LaNb2O6Cl (Pnma, no. 62) was studied in r²SCAN, where its B0 equals 113 GPa.
LaRhPdAl2 (P4/nmm, no. 129) was studied in r²SCAN, where its shear modulus of elasticity equals 36.3 GPa, its elastic modulus (E) equals 98.2 GPa, its ν equals 0.35, its crystal density equals 6.94 g/cc, its K equals 111 GPa and its universal elastic anisotropy (AU) equals 0.02.
CaWF6 (R-3, no. 148) was studied in r²SCAN+U shifted to the HSE06 gap, where its refractive index n (λ → ∞) equals 1.49, its high-frequency dielectric constant equals 2.23, its n at 589 nm equals 1.52, its double refraction at long wavelengths equals 0.009, its double refraction for 589 nm light equals 0.026 and its threshold energy for direct absorption of 1 per micrometer equals 2.21 eV.
Within r²SCAN, CaYAu6 (C2/m, no. 12) is found to have an interband part of Im ε(ω) at a photon energy of 3 eV of 5.8 and an interband part of Im ε(ω) at a photon energy of 5 eV of 6.1.
Within r²SCAN + SOC, C6H16Cl2N2Pd (Cc, no. 9) is found to have a SOC-induced valence-band spin splitting of 4 meV and a spin splitting of the conduction band of 0.00 meV.
Within r²SCAN+rVV10, CaSeO4·2H2O (C2/c) is found to have a B0 of 47 GPa.
Within r²SCAN, CaLa2Zn (P4/mmm, no. 123) is found to have a magnitude of e²qQ/h at the La site of 32.9 MHz, a highest-frequency La NQR line of 7.04 MHz, an electric field gradient Vzz at Zn of 0.29 ×10²¹ V/m², an EFG asymmetry parameter η at the Zn site of 0.00, a magnitude of e²qQ/h at the Zn site of 0.841 MHz and a highest-frequency Zn NQR line of 0.252 MHz.
BaSrGe3 (Cmcm, no. 63) was studied in r²SCAN, where its number of 5p electrons per barium atom in filled states equals 6.0, its occupied Ba 5p band centre relative to EF equals -13.73 eV, its number of 4s electrons per germanium atom in filled states equals 1.6, its occupied Ge 4s band centre relative to EF equals -8.25 eV, its number of 4p electrons per germanium atom in filled states equals 3.3 and its occupied Ge 4p band centre relative to EF equals -2.44 eV.
CsSbH2Cl8 (P-1, no. 2) was studied in r²SCAN + SOC, where its SOC-induced valence-band spin splitting equals 0.00 meV, its valence-band spin-splitting coefficient α equals 0.00 eV Å, its spin splitting of the conduction band equals 0.00 meV and its CB spin-splitting coefficient α equals 0.00 eV Å.
Within r²SCAN, Ni3RuB2 (C2/m, no. 12) is found to have an interband part of Im ε(ω) at a photon energy of 3 eV of 13 and an interband part of Im ε(ω) at a photon energy of 5 eV of 8.9.
TiFe3 (Fm-3m, no. 225) was studied in r²SCAN, where its average volume per atom equals 12.4 Å^3/atom.
monoclinic Tb2O3 was studied in r²SCAN (remark: 4f levels left out), where its first-order pressure coefficient of the electronic gap equals 14.6 meV/GPa, its calculated volume deformation potential of the band gap aV equals -2.24 eV, its calculated V(∂Eg^dir/∂V) equals -1.93 eV and its K equals 153 GPa. Experimentally, Tb2O3 (C2/m) has a bulk modulus of 133 GPa (powder, synchrotron XRD).
Sc5Co4Au (P4/mmm, no. 123) was studied in r²SCAN, where its shear modulus of elasticity equals 59.2 GPa, its elastic modulus (E) equals 149 GPa, its ν equals 0.26, its crystal density equals 6.69 g/cc, its K equals 103 GPa and its universal elastic anisotropy (AU) equals 0.01.
Within r²SCAN, YRh2Ge (I4/mmm, no. 139) is found to have an interband part of Im ε(ω) at a photon energy of 3 eV of 17 and an interband part of Im ε(ω) at a photon energy of 5 eV of 10.
AcSBr (P2_1/c, no. 14) was studied in HSE06, where its calculated bandgap energy equals 4.12 eV.
KLaAg2Sb2 (P-3m1, no. 164) was studied in r²SCAN+rVV10, where its energy above hull (E_hull) equals 0.0 meV/atom, its cohesive energy equals 3.56 eV per atom, its crystal density equals 6.12 g/cc and its formation energy per atom including spin-orbit coupling equals -0.718 eV per atom.
MnTeSe4 (P2/m) was studied in r²SCAN+rVV10, where its DOS at EF equals 0.26 per eV per atom.
CaBePu2N4 (Cmcm, no. 63) was studied in r²SCAN, where its unsigned on-site spin magnetic moment (Pu, w/ SOC) equals 3.43 μ_B, its unsigned on-site spin magnetic moment (N, w/ SOC) equals 0.12 μ_B and its net spin magnetic moment including spin–orbit interaction equals 7.72 μB per formula unit.
AgRuF5 (C2/c, no. 15) was studied in r²SCAN, where its average Bader volume of Ag equals 19.3 Å3, its average Bader volume of Ru equals 10.7 Å3 and its average Bader volume of F equals 13.9 Å3.
Within r²SCAN+rVV10 shifted to the HSE06 gap, Rb2OsCl6 (I4/mmm, no. 139) is found to have a no(589 nm) of 1.98 and a c-axis refractive index at 589 nm of 2.12.
Li2AgHgF6 (P1, no. 1) was studied in r²SCAN shifted to the HSE06 gap, where its threshold energy for direct absorption of 1 per micrometer equals 2.92 eV, its calculated blueshift of the absorption onset from the bandgap equals 0.08 eV, its threshold energy for direct absorption of 10 per micrometer equals 2.96 eV, its direct-transition absorption coefficient α(589 nm) equals 0.00 per μm and its ideal solar cell efficiency for a 0.5 μm thick absorber with direct absorption only equals 4.0 %.
La3CBr5 (C2/c, no. 15) was studied in r²SCAN+rVV10 shifted to the HSE06 gap, where its refractive index n (λ → ∞) equals 2.20, its high-frequency dielectric constant equals 4.85, its n at 589 nm equals 2.33, its double refraction at long wavelengths equals 0.066, its double refraction for 589 nm light equals 0.085 and its Abbe number (νd) equals 11.
Within r²SCAN, CoPd2Pt8 (C2/m, no. 12) is found to have an unsigned on-site spin magnetic moment (Co, w/ SOC) of 2.30 μ_B, an unsigned on-site spin magnetic moment (Pd, w/ SOC) of 0.15 μ_B, an unsigned on-site spin magnetic moment (Pt, w/ SOC) of 0.20 μ_B and a net spin magnetic moment including spin–orbit interaction of 4.08 μB per formula unit.
Within r²SCAN, MgAuIn (P-62m) is found to have a number of 5d electrons per gold atom in filled states of 9.7, an occupied Au 5d band centre relative to EF of -5.20 eV, a number of 5s electrons per indium atom in filled states of 1.5, an occupied In 5s band centre relative to EF of -5.36 eV, a number of 5p electrons per indium atom in filled states of 2.5 and an occupied In 5p band centre relative to EF of -3.32 eV.